Calculated properties

- spherocobaltite (cobalt carbonate): DFT (PBEsol) average volume per atom 9.0 Å³/atom; vs measured: volume 9.39 Å³/atom (diffraction)
- MgCdW2O6 (Pmn21), -3.6% biaxial strain in the (010) plane: DFT (PBEsol) average volume per atom 10.5 Å³/atom
- Al<sub>4</sub>CuPt (P4/mmm, no. 123), P = 2.5 GPa: DFT (PBEsol) average volume per atom 16.4 Å³/atom
- B2NAs (R3m): GFN1-xTB (tight binding) average volume per atom 9.7 Å³/atom
- GeO<sub>6</sub>Si<sub>2</sub> (C222, no. 21), P = 12 GPa: rigid-ion Morse (force field) average volume per atom 13.7 Å³/atom
- AlGa<sub>2</sub>N<sub>3</sub> (P3m1, no. 156): PET-MAD-S 1.6+D3(BJ) (machine-learned potential) average volume per atom 11.0 Å³/atom
- Mg8S7Se (P3m1), -0.5% uniaxial strain along [0001]: DFT (PBEsol) average volume per atom 22.9 Å³/atom
- Al<sub>2</sub>As<sub>2</sub>GaInSb<sub>2</sub> (Pm, no. 6), -2.4% equibiaxial strain in (001): SevenNet-l3i5 (machine-learned potential) average volume per atom 27.5 Å³/atom
- hexagonal tungsten mononitride (P-6m2, no. 187): DFT (PBE) average volume per atom 10.4 Å³/atom; vs measured: volume 10.23 Å³/atom (diffraction)
- GeSiO4 (Cmmm), +2.4% biaxial strain in the (001) plane: vdW-DF2 average volume per atom 9.8 Å³/atom
- GeN<sub>4</sub>Si<sub>2</sub> (P2<sub>1</sub>/m, no. 11), +0.8% equibiaxial strain in (001): DFT (PBE) average volume per atom 11.5 Å³/atom
- Sn6S (P-31c), +1% biaxial strain in the (0001) plane: GFN1-xTB (tight binding) average volume per atom 20.2 Å³/atom
- AlInN<sub>4</sub>Y<sub>2</sub> (P-4m2, no. 115): PET-OMat-S (machine-learned potential) average volume per atom 15.2 Å³/atom
- GeSc<sub>2</sub>Se<sub>2</sub>Te<sub>2</sub> (I-4m2, no. 119), -0.75% equibiaxial strain in (001): DFT (PBEsol) average volume per atom 25.2 Å³/atom
- GeSSeZn (P-6m2, no. 187): rev-vdW-DF2 average volume per atom 26.6 Å³/atom
- CuSn2ZnO4 (P4mm): rev-vdW-DF2 average volume per atom 16.6 Å³/atom
- In<sub>2</sub>NiSn (P3m1, no. 156): DFT (PBE) average volume per atom 22.9 Å³/atom
- Ni3Ag3Al2 (Pmm2), -1% biaxial strain in the (001) plane: EAM (force field) average volume per atom 15.0 Å³/atom
- Cu2GaBS4 (I-4, #82): DFT (PBEsol) average volume per atom 15.9 Å³/atom
- AlCu<sub>2</sub>InO<sub>4</sub> (P-3m1, no. 164): DFT (PBEsol) average volume per atom 11.7 Å³/atom
- Re<sub>2</sub>TaTi (P2/m, no. 10), -1% equibiaxial strain in (001): PET-OMAD-S (machine-learned potential) average volume per atom 15.2 Å³/atom
- Al<sub>7</sub>Li (P-6m2, no. 187): DFT (PBEsol) average volume per atom 16.3 Å³/atom
- AlGaAsP (Pmm2), -2.4% biaxial strain in the (010) plane: GFN1-xTB (tight binding) average volume per atom 21.5 Å³/atom
- AlGa<sub>2</sub>In<sub>3</sub>P<sub>6</sub> (Cm, no. 8), +1.5% equibiaxial strain in (001): PET-OMAD-S (machine-learned potential) average volume per atom 23.1 Å³/atom